DFT results

According to DFT-HSE06, NaCd2GaSe3S (space group Cm) (remark: doubtful: it includes the strain energy of another functional's geometry) has an energy of mixing from NaCd2GaS4 and NaCd2GaSe4 in the I-42m structure of 2.197 meV/atom.

According to vdW-DF3-opt1, CuAg (space group P4/nmm) (remark: doubtful) has a mean Fermi velocity of 10.88 10⁵ m/s.

According to DFT-r2SCAN, MgAu2GeO4 (space group I-4) has a density of states within about 0.2 eV of the Fermi level of 0.361 states/eV per atom.

According to PBEsol+D3(BJ), InGaSSe (space group P3m1) (ε_biax = +1.5% in the (0001) plane) has a calculated band gap of 0.4 eV.

According to HISS, Nb3B4 (space group Immm) has a volume of 10 Å³ per atom. Experiment gives Nb3B4 (Immm) a volume of 10.97 Å³/atom (diffraction).

At the r²SCAN+rVV10 level, Ti3Si (space group Cmcm) shows a density of states within about 0.2 eV of the Fermi level of 0.864 states/eV per atom.

According to MS1, TiV2Cu (space group F-43m) has a volume of 14 Å³ per atom.

According to DFT-PBEsol, YCu2Al (space group R-3m) has a resistivity at 300 K of 14 μΩ cm.

At the MACE-MPA-0 (machine-learned potential) level, HfNb2CN2 (space group I4mm) shows a lowest optical phonon at the zone centre (negative if imaginary) of 89.43 cm⁻¹.

At the DFT-r2SCAN level, NaLa2TaS4O2 (space group P1) shows a mean distance from S to its nearest neighbour of 2.476 Å.

According to DFT (LDA), rocksalt magnesium oxide (shear strain of +3% between the [001] and [110] directions) has a calculated band gap of 4.9 eV. Experimentally, unstrained MgO (magnesia, Fm-3m) has a band gap of 7.8 eV.

At the SCAN+rVV10 level, CuH4WNS4 (space group I-4) (remark: doubtful) shows a hole mass (harmonic mean over directions) of 2.941 m_e.

According to SevenNet-l3i5+D3(BJ) (machine-learned potential), SrMg2Bi2 (space group I4/mmm) (-1% biaxial strain in the (001) plane) (remark: without LO-TO splitting) has a highest zone-center phonon frequency of 225 cm⁻¹.

According to WC, hexagonal diamond silicon ([0001] axis strained uniaxially by -0.5%) has a lowest optical phonon at the zone centre (negative if imaginary) of 89.18 cm⁻¹.

At the DFT-PBEsol level, AlBAs2 (space group R3m) (-1% biaxial strain in the (0001) plane) shows a volume of 18 Å³ per atom.

According to DFT-HSE06, BaCaPdO4 (space group P2/m) has a highest zone-centre vibration of the computed cell of 527.3 cm⁻¹ and an energy of mixing from Ba2PdO4 and Ca2PdO4 in the Cmmm structure of -4.990 meV/atom.

According to PET-OMAD-S (machine-learned potential), Ta2NbGe2 (space group P4/mbm) has an elastic constant C44 of 108.4 GPa, a Poisson's ratio (Hill average) of 0.291, a longitudinal speed of sound in a polycrystal of 4.971 km/s, a transverse speed of sound in a polycrystal of 2.697 km/s and an elastic Debye temperature of 353.5 K.

According to DFT (LDA), CuAg2C3N3S3 (space group Cm) (ε_biax = +3.6% in the (001) plane) has an energy relative to the unstrained cell of 8.354 meV/atom and a mean in-plane stress, positive in tension of 1.893 GPa.

At the AM05 level, TiSnTe (space group P4/nmm) shows a density of states within about 0.2 eV of the Fermi level of 0.399 states/eV per atom.

At the PET-OMat-S (machine-learned potential) level, YNbN2 (space group P63/mmc) shows a volume of 12 Å³ per atom.

According to DFT-r2SCAN, palmierite-type strontium orthovanadate (ε_biax = +1.5% in the (10-10) plane) has a lowest optical phonon at the zone centre (negative if imaginary) of -70.47 cm⁻¹, a mean electronic relative permittivity of 3.562 and a long-wavelength refractive index (mean over directions) of 1.887.

According to DFT-PBEsol, CdHgZn2Se4 (space group Cm) ([100] axis strained uniaxially by -2%) has a lowest optical phonon at the zone centre (negative if imaginary) of 23.52 cm⁻¹.

According to DFT-HSE06, HfZr2TiN4 (space group Cmmm) has a formation energy of -1.8 eV per atom.

At the DFT-PBEsol level, YZrC2 (space group P4/mmm) (on the lattice of YZrN2) shows a resistivity times mean free path, ρλ (in the basal plane) of 9.311 10⁻¹⁶ Ω m² and a resistivity times mean free path, ρλ (along c) of 9.442 10⁻¹⁶ Ω m².